Simulation summary

PdPt3Si4 in Pm, monoclinic, cell parameters taken from Pt3NiSi4; LDA; density of states within about 0.2 eV of the Fermi level: 0.216 states/eV per atom
CdZn4SSe4 in R3m; GGA-PBE; mean electron mass: 0.09 m_e
SnPbTe2 in Pmma, orthorhombic, -1% (001) biaxial strain; WC (remark: doubtful); density of states within about 0.2 eV of the Fermi level: 0.104 states/eV per atom
body-centered cubic Au; RPBE; volume: 18.5 Å³/atom; vs measured: Au (Fm-3m): volume = 16.88 Å³/atom (293 K, diffraction)